crystal, symmetry, system, theory, remark, result, measured
MnAl, I41/amd, "(101) surface, 6.6 Å film", AM05, -, density of states within about 0.2 eV of the Fermi level 0.873 states/eV per atom; spin polarisation near the Fermi level -25.78 %; largest spin moment on one atom 3.658 μB, -
NiPd3Co2(11-20) surface, P3m1, 5.3 Å film, PET-OMat-S (machine-learned potential), -, surface energy 1.74 J/m2, -
CoPtNi2, P4/mmm, -, PBEsol, -, elastic constant C13 191.0 GPa; elastic constant C33 332.1 GPa; elastic constant C44 153.2 GPa; largest spin moment on one atom 1.825 μB; Poisson's ratio (Hill average) 0.295, -
Co2Mn, Cmcm, -, PBEsol, -, elastic Debye temperature 639.0 K, -
Ir5VNb4(110) surface, P4/mmm, 4.0 Å film, r²SCAN, -, mean distance to the nearest neighbour 2.618 Å; distance between the film's outermost nuclei 2.201 Å; shortest distance between two atoms 2.493 Å, -
SnZn3Sr2Ge4, P-4m2, "neutral Sr_Zn (4-fold site), 30-atom cell", r²SCAN, -, density of states within about 0.4 eV of the Fermi level 0.250 states/eV per atom, -
Nb5Ta6(001) surface, C2/m, 18.5 Å film, PET-OMAD-S (machine-learned potential), -, surface energy 2.63 J/m2, -
SrLi2Na2P2(11-20) surface, R-3m, 11.1 Å film, r2SCAN+D3(BJ)-ATM, -, surface energy 0.86 J/m2, -
Hg5O4Br2, Ibam, "Al substituting for Hg (site 1 of 3), 1 in 20", PBEsol, doubtful: two programs disagree under PBEsol, substitution energy -5.31 eV, -
SnB2O3F2, P31m, -, mBEEF, -, mean electron mass 1.16 m_e, -
K2LiGaAs2, Cmce, "(110) surface, 14.4 Å film", optB88-vdW, doubtful: it includes the strain energy of another functional's geometry, surface energy 0.54 J/m2, -
GaCrV2O6, R3, "neutral Va_V (site 2 of 2), 40-atom cell, from the pure elements", PBEsol, -, defect formation energy 2.53 eV, -
Y8CSe3S4, R-3m, -, r²SCAN, -, lattice constant a 7.932 Å; lattice constant c 19.17 Å, -
Te4O9, R-3, "Pb_Te (6-fold site), 1 in 8", LAK, -, net spin moment of the cell 2 μB; largest spin moment on one atom 0.194 μB, -
ZnNi3C, Pm-3m, "Ge_C, 1 in 8", LDA, -, density of states within about 0.4 eV of the Fermi level 0.518 states/eV per atom, -
CoNb8(100) surface, I4/mmm, 14.4 Å film, HSE06, -, density of states within about 0.2 eV of the Fermi level 0.754 states/eV per atom; spin polarisation near the Fermi level 5.50 %; largest spin moment on one atom 1.896 μB, -
BaAu2AgGa, I-4m2, "(100) surface, 8.9 Å film", r²SCAN, -, surface energy 0.75 J/m2, -
orthorhombic SnSrO3(001) surface, Pnma, 8.6 Å film, r2SCAN+D3(BJ), doubtful: it includes the strain energy of another functional's geometry, surface energy 1.61 J/m2, -
TaWN2, Cmc21, "Bi substituting for Ta, 1 in 8", PBEsol, -, density of states within about 0.4 eV of the Fermi level 0.360 states/eV per atom, -
In5Ti4Sc(110) surface, P4/mmm, 8.5 Å film, r²SCAN, -, density of states within about 0.2 eV of the Fermi level 0.531 states/eV per atom, -
scheelite-type ScVO4, I41/a, -, PBEsol, -, calculated band gap 2.34 eV, "ScVO4 (I41/amd): optical gap = 3.49 eV (77 K, lowest band of the luminescence excitation spectrum)"
CuZr4C2N, R-3m, "neutral N_C, 32-atom cell", r²SCAN, "doubtful: the cells may differ in a second way, such as a distortion that only some of them made, so their differences needn't come from the stated change", density of states within about 0.4 eV of the Fermi level 0.439 states/eV per atom, -
TiSnBa2O6, Fm-3m, "P_O, 4.17% P", r²SCAN, -, mean distance from the doped site to its 2 nearest neighbours 2.304 Å; change in volume per atom 4.063 %, -
Ga4NiPd3, R3, "Mn_Ni, 1 in 4", PBEsol, -, density of states within about 0.4 eV of the Fermi level 0.316 states/eV per atom; spin polarisation near the Fermi level -14.51 %; net spin moment of the cell 4.047 μB; largest spin moment on one atom 3.446 μB, -
CuAu(001) surface, I41/amd, 12.0 Å film, r²SCAN, doubtful, density of states within about 0.2 eV of the Fermi level 0.337 states/eV per atom, -
La2InGa, Fm-3m, -, HSE12, -, density of states within about 0.2 eV of the Fermi level 0.306 states/eV per atom; mean Fermi velocity 5.877 10⁵ m/s, -
Y2Mg3, P4/mmm, "neutral Vac_Mg (site 4 of 4), 40-atom cell, Y-rich", SevenNet-l3i5 (machine-learned potential), -, defect formation energy 0.75 eV, -
Hf5NbRh4, P4/mmm, "(110) surface, 4.7 Å film", HSE06, -, density of states within about 0.2 eV of the Fermi level 0.617 states/eV per atom, -
IrV2Ti, F-43m, -, HSE06, -, density of states within about 0.4 eV of the Fermi level 0.682 states/eV per atom, -
Hf2N2O, I4/mmm, -, HSE06, doubtful: two programs disagree under PBEsol, calculated band gap 3.03 eV, -
Fe2P-type Pd2Ge, -, -, WC, -, density of states within about 0.4 eV of the Fermi level 0.252 states/eV per atom, -
RuLaSi2(010) surface, P21/m, 8.2 Å film, vdW-DF2, -, calculated band gap 0.00 eV, -